First-principles data

Co₃Bi₂S₂ in C2/m | PBE | average volume per atom 18.4 Å³ per atom
CsLi2Sb in Fm-3m | PBEsol | average volume per atom 27.4 Å³ per atom
Au2In in P63/mmc | r2SCAN | average volume per atom 19.1 Å³ per atom
Ti₂N₂O in Cmc2₁, +1% uniaxial strain parallel to [100] | PBEsol | average volume per atom 16.3 Å³ per atom
YSc₅N₆ in P3̄m1, (0001) in-plane biaxial strain of -2.4% | PBEsol | average volume per atom 11.3 Å³ per atom
SnO in Pmn2₁ | vdW-DF | average volume per atom 22.1 Å³ per atom [experiment: SnO (P4/nmm): volume = 18.13 Å³/atom (296 K, diffraction)]
ZrMoP₂ in Imm2, +1.5% uniaxial strain parallel to [001] | PET-OMAD-S (machine-learned potential) | average volume per atom 16.1 Å³ per atom
SnZnTe2 in R-3m, at 4 GPa | RPBE | average volume per atom 27.0 Å³ per atom